{"formula": "UH2O4", "sg": "Cmce", "xc": "PBEsol+U+SOC", "remark": "doubtful", "conduction-band effective mass [m0]": 7.57}
{"formula": "Ru6Cd5P", "sg": "Immm", "case": "under 5 GPa", "xc": "hybrid DFT (HSE06)", "density of electronic states g(E) within roughly 0.4 eV on either side of the Fermi level [states/eV per atom]": 0.494, "spin polarisation of the electronic states near the Fermi level [%]": -28.20, "largest atomic spin magnetic moment [μ_B]": 1.509}
{"formula": "RaBi2O6", "sg": "P-31m", "xc": "hybrid DFT (HSE06)", "calculated lowest direct band-gap energy E_dir [eV]": 2.766, "directionally averaged hole effective mass (harmonic mean) [m0]": 1.668}
{"formula": "Ba2ScBiPb2O9", "sg": "Cmmm", "xc": "DFT (PBEsol)", "conduction-band effective mass [m0]": 0.47}
{"formula": "Hf5Fe4Cu", "sg": "P4/mmm", "xc": "PBEsol+DMFT", "maximum long-time d-shell magnetic moment in the paramagnetic phase [μ_B]": 0.206, "largest instantaneous d-shell magnetic moment [μ_B]": 1.663, "quasiparticle mass renormalisation": 1.202}
{"formula": "iron", "sg": "Fm-3m", "observed": "volume = 11.58 Å³/atom (diffraction)", "xc": "DFT (PBEsol)", "volume per atom [Å^3/atom]": 10}
{"formula": "WTeO6", "sg": "Cmmm", "case": "+1.6% biaxial strain in the (100) plane, other dimensions held", "xc": "DFT (PBEsol)", "calculated band gap Eg [eV]": 0.8}
{"formula": "AgInTeSe", "sg": "P1", "case": "ordered P1 structure with 58% unlike-atom pairs", "xc": "MACE-MPA-0 (machine-learned potential)", "Hill shear modulus [GPa]": 11.93, "isotropic Young's modulus in the Voigt–Reuss–Hill (VRH) scheme [GPa]": 32.37, "largest normal-mode wavenumber at the simulation cell's Brillouin-zone center [cm^-1]": 181.2, "ΔE vs. I212121 order [meV per atom]": -1.106, "Poisson's ratio from the Hill-averaged bulk and shear moduli": 0.356, "vL (polycrystal) [km s⁻¹]": 3.101}
{"formula": "ordered Zn0.5Cd0.5S0.5Te0.25Se0.25", "sg": "P4/mmm", "xc": "hybrid DFT (HSE06)", "calculated band gap Eg [eV]": 0.0}
{"formula": "Li2HgGeS2Se2", "sg": "Fmm2", "case": "+2% biaxial strain in the (001) plane", "xc": "SCAN+rVV10", "remark": "doubtful", "directionally averaged hole effective mass (harmonic mean) [m0]": 0.589}
{"formula": "Ti5CuNi2", "sg": "I4/mmm", "xc": "DFT (LDA)", "density of electronic states g(E) within roughly 0.4 eV on either side of the Fermi level [states/eV per atom]": 1.522}
{"formula": "Pb5SnS5Te", "sg": "P3m1", "case": "-1.5% (0001) biaxial strain", "xc": "hybrid DFT (HSE06)", "calculated band gap Eg [eV]": 0.2}
{"formula": "ordered Hf0.75Zr0.25O2", "sg": "P-1", "xc": "hybrid DFT (HSE06)", "volume per atom [Å^3/atom]": 10}
{"formula": "YSc3Ru6Ni2", "sg": "R3m", "xc": "BLYP", "calculated band gap Eg [eV]": 0.0}
{"formula": "Sc4RuCo", "sg": "P4/mmm", "case": "+1.5% biaxial strain in the (001) plane", "xc": "DFT (LDA)", "net magnetization [μ_B/atom]": 0.0}
{"formula": "Sr2HfNiO6", "sg": "Fm-3m", "xc": "MACE-MPA-0 (machine-learned potential)", "volume per atom [Å^3/atom]": 12}
{"formula": "ordered Cd0.625Mg0.375S0.875Te0.125", "sg": "Cm", "xc": "hybrid DFT (HSE06)", "density ρ [g/cm^3]": 4.018, "average nearest-neighbor distance [Å]": 2.506, "lattice parameter a [Å]": 14.46, "lattice constant b [Å]": 8.346, "cell length c [Å]": 6.759, "conventional unit cell angle β [°]": 90.24}
{"formula": "Cu3Ag", "sg": "P63/mmc", "xc": "DFT (r2SCAN)", "density of electronic states g(E) within roughly 0.2 eV on either side of the Fermi level [states/eV per atom]": 0.309}
{"formula": "CrAg5P", "sg": "P4/mmm", "xc": "OFR2", "remark": "not the ground state", "net magnetization [μ_B/atom]": 0.6}
{"formula": "Ti2WPt3", "sg": "P3m1", "case": "under 12 GPa", "xc": "DFT (PBEsol)", "lattice parameter a [Å]": 2.748, "cell length c [Å]": 13.36, "density ρ [g/cm^3]": 16.43, "average nearest-neighbor distance [Å]": 2.668, "smallest first-neighbour distance of titanium [Å]": 2.635, "longest Ti–neighbour distance in the first coordination sphere [Å]": 2.821}
{"formula": "magnesium orthotitanate", "sg": "Imma", "xc": "DFT (r2SCAN)", "volume per atom [Å^3/atom]": 11}
{"formula": "Hf6PtSn", "sg": "P-3", "case": "+3% (0001) biaxial strain", "xc": "DFT (r2SCAN)", "density of electronic states g(E) within roughly 0.4 eV on either side of the Fermi level [states/eV per atom]": 0.794, "strain energy [meV per atom]": 24.21, "half-trace of the in-plane stress tensor (compression negative) [GPa]": 6.016}
{"formula": "strontium aluminum tantalate", "sg": "P4/mmm", "case": "ordered P4/mmm structure with 33% unlike-atom pairs", "xc": "DFT (PBEsol)", "volume per atom [Å^3/atom]": 12}
{"formula": "hafnium sesquioxide", "sg": "C2/m", "xc": "SevenNet-0 (machine-learned potential)", "compression modulus [GPa]": 129}
{"formula": "CsVS2O8", "sg": "C2/m", "xc": "hybrid DFT (HSE06)", "largest atomic spin magnetic moment [μ_B]": 1.867}
{"formula": "ScMn2Ga4", "sg": "I4/mmm", "xc": "DFT (PBEsol)", "remark": "without LO-TO splitting", "highest optical phonon frequency at Γ [cm^-1]": 299}
{"formula": "W2Ru5Ni", "sg": "Amm2", "xc": "DFT (r2SCAN)", "Debye characteristic temperature from elastic data [K]": 477.3}
{"formula": "B5PAs3Sb", "sg": "R3m", "case": "-0.5% (0001) biaxial strain", "xc": "DFT (r2SCAN)", "directionally averaged hole effective mass (harmonic mean) [m0]": 0.281, "strain energy [meV per atom]": 0.842, "half-trace of the in-plane stress tensor (compression negative) [GPa]": -1.827}
{"formula": "strontium zirconate", "sg": "Pnma", "case": "+3% (100) biaxial strain", "xc": "hybrid DFT (HSE06)", "calculated lowest direct band-gap energy E_dir [eV]": 4.981, "strain energy [meV per atom]": 22.07, "half-trace of the in-plane stress tensor (compression negative) [GPa]": 8.113}
{"formula": "Ag5Te2Cl", "sg": "C2/m", "xc": "DFT (r2SCAN)", "conduction-band effective mass [m0]": 0.38}
{"formula": "tetragonal calcium tungstate", "case": "-3% [001] uniaxial strain", "observed": "unstrained CaWO4 (I41/a): volume = 13.03 Å³/atom (diffraction)", "xc": "DFT (r2SCAN)", "volume per atom [Å^3/atom]": 13}
{"formula": "Ca2Pd3As", "sg": "R-3m", "xc": "DFT (LDA)", "remark": "doubtful: it includes the strain energy of another functional's geometry", "formation energy [eV/atom]": -0.8}